Computed values

With DFT (PBE), we obtain for Cr4B9 (R3m) a crystallographic density D_x of 5.05 g/cm^3, a signed distance to the hull of all other phases (positive above) of 21 meV atom⁻¹, an energy of cohesion of 5.97 eV per atom and a Fermi-level density of states of 0.33 per eV per atom.
Calculations on NiGaSi (I4/mmm) with DFT (r2SCAN) yield a crystallographic density D_x of 6.30 g/cm^3, a signed distance to the hull of all other phases (positive above) of 41 meV atom⁻¹, an energy of cohesion of 4.39 eV per atom and a Fermi-level density of states of 0.23 per eV per atom.
With r2SCAN+U, we obtain for AlU3O6(OH)6 (R-3) a maximum on-site magnetic moment of 0.85 μ_B, a saturation magnetization of 0.00 T and a lowest energy among non-FM spin configurations, referenced to FM of -8 meV per magnetic atom.
With hybrid DFT (HSE06), we obtain for SiB3 (P2/m) a calculated energy gap of 2.18 eV. In experiments on SiB3 (Imma), the band gap is 2.0 eV (diffuse reflectance).
With DFT (PBE), we obtain for SmCrO3 (Pnma) a bulk modulus K of 182 GPa.
With DFT (r2SCAN), we obtain for CuNbO3F (P-1) a maximum on-site magnetic moment of 0.69 μ_B, a saturation magnetization of 0.00 T and a lowest energy among non-FM spin configurations, referenced to FM of -3 meV per magnetic atom.
With r2SCAN+U, we obtain for Ba2FeGeO6 (R-3m) a net magnetization of 0.00 Bohr magnetons per atom.
Calculations on Cs9Bi2Mn2Cl7 (I4/mmm) with r2SCAN+rVV10 yield a volume per atom of 40.1 Å^3/atom.